We ran GW (G0W0@LDA) on WMoSe3Te (space group P3m1) (remark: doubtful) and found that its computed band gap is 0.63 eV.
When MgCdSn2O6 (space group No. 146) (ε_biax = -2% in the (0001) plane) is calculated with PBE, the effective mass of electrons is 0.23 m₀.
We ran PBEsol+D3 on CuAu-ordered Ga0.5Al0.5As (ε_biax = -0.5% in the (001) plane) and found that its effective mass of electrons is 0.06 m₀.
When LaPb2TaO6 (space group No. 12) (ε_biax = +2.4% in the (001) plane) is calculated with MACE-MPA-0 (machine-learned potential), the E_strained − E_unstrained is 6.868 meV atom⁻¹ and the average in-plane stress (σxx + σyy)/2 (tensile > 0) is 2.796 GPa.
We ran Tersoff (force field) on SiGe3 (space group P-4m2) (+3.6% biaxial strain in the (001) plane) and found that its lowest zone-center optical phonon frequency (negative if imaginary) is 159.1 cm^-1.
When ZrSnO4 (space group No. 65) is calculated with PBE, the average volume per atom is 12.8 Å^3/atom.
When NaLaHfSnO6 (space group No. 82) is calculated with MS2, the effective mass of electrons is 0.63 m₀.
We ran PBE on Ta3SbSe10 (space group No. 99) and found that its formation energy is -0.14 eV/atom.
We ran PBE on a two-dimensional crystal of FeCoO4 (in-plane strain: +3%, biaxial) and found that its net magnetization is 0.50 μB/atom.
We ran PBEsol on Cu (space group Fm-3m) and found that its elastic tensor component C44 is 91.67 GPa, its VRH Poisson's ratio is 0.341, its longitudinal sound velocity vl (polycrystalline) is 5.110 km/s, its transverse elastic wave velocity in the polycrystal is 2.511 km/s and its θD from the mean sound velocity is 373.4 K. Measurements on it find a C44 of 75.6 GPa (single crystal, 293 K, adiabatic), a Poisson's ratio of 0.34 (fcc, 298 K), a longitudinal speed of sound of 5.01 km/s (approximate), a transverse speed of sound of 2.3 km/s (298 K) and a Debye temperature of 343 K (compiled low-temperature limit).
We ran PBEsol on MoWS3Se (space group P3m1) (remark: doubtful: it includes the strain energy of another functional's geometry) and found that its formation energy is -0.92 eV/atom.
We ran PBEsol on a two-dimensional crystal of SnBrI (using the PbBrI cell parameters) and found that its mean nearest-neighbor separation is 3.053 Å, its distance between the outermost atomic planes is 3.390 Å and its mean distance between the tin site and the 6 closest atoms is 3.083 Å.
We ran rev-vdW-DF2 on Li2Mg3F8 (space group R-3m) (on the lattice of Li2Mn3F8) and found that its mean nearest-neighbor separation is 1.999 Å and its mean distance between the magnesium site and the 6 closest atoms is 2.045 Å.
When yttrium sesquichloride (Y2Cl3) (space group No. 12) (under biaxial strain of +3.6% in the (001) plane, other dimensions fixed) is calculated with PET-OMat-S+D3(BJ) (machine-learned potential), the E_strained − E_unstrained is 12.79 meV atom⁻¹ and the average in-plane stress (σxx + σyy)/2 (tensile > 0) is 2.012 GPa.
We ran revPBE on palladium monosilicide (PdSi) (space group No. 198) and found that its density of states within about 0.2 eV of the Fermi energy is 0.320 states/eV per atom.
When zincblende germanium carbide (space group No. 216) (uniaxially strained by +3.6% along [111], zero transverse strain) is calculated with GFN1-xTB (tight binding), the E_strained − E_unstrained is 15.83 meV atom⁻¹ and the uniaxial stress σ (positive in tension) is 10.93 GPa.
We ran PBEsol on Nb5C2N3 (space group R-3m) (at 2 GPa) and found that its average volume per atom is 10.7 Å^3/atom.
We ran rev-vdW-DF2 on BaSn2O3 (space group P4/nmm) and found that its formation energy is -1.71 eV/atom.
When SnAl7 (space group P4/mmm) is calculated with r²SCAN, the formation energy is 0.12 eV/atom.
When In3Al2P5 (space group R3m) (+0.8% uniaxial strain along [0001]) is calculated with PBEsol, the average transverse strain is -0.183 %.
We ran LDA on SnGe3Se4 (space group Cmmm) and found that its computed band gap is 0.00 eV.
When InGa2Al3N6 (space group No. 156) (ε_biax = -2.4% in the (11-20) plane) is calculated with PBEsol, the unit cell dimension a is 3.157 Å, the unit-cell parameter c is 15.27 Å, the density ρ is 5.174 g cm⁻³, the mean nearest-neighbor separation is 1.902 Å, the minimum distance from N to its nearest neighbors is 1.852 Å and the first-shell N bond distance (max.) is 2.146 Å.
When PtPd3GeSi3 (space group No. 6) is calculated with PBE, the density of states within about 0.2 eV of the Fermi energy is 0.277 states/eV per atom.
We ran LDA on HP3-silicon disulfide and found that its average volume per atom is 20.7 Å^3/atom. Experimentally, SiS2 (I-42d) has a volume of 21.34 Å³/atom (diffraction).